Calculated properties

Crystal & Symmetry & Method & Remark & Result & experimental value \\
\hline
BeSiO3 & Ibam & a search for other structures (r2SCAN, from learned potentials' guesses) & - & energy difference E(lowest other structure found) − E(crystal) -2 meV/atom & - \\
orthorhombic magnesium silicon nitride & Pmc21, #26 & r2SCAN & without LO-TO splitting & ω_max(Γ) 953 1/cm & MgSiN2 (wurtzite-derived orthorhombic, Pna21): highest zone-centre phonon = 1026 cm⁻¹ (powder, Raman) \\
rhombohedral NF3·3HF & R-3, #148 & HSE06 & - & calculated energy band gap 9.39 eV & - \\
monoclinic TiO(SeO3) & C2/c, #15 & r2SCAN+D4 & - & ΔHf -2.08 eV/atom & - \\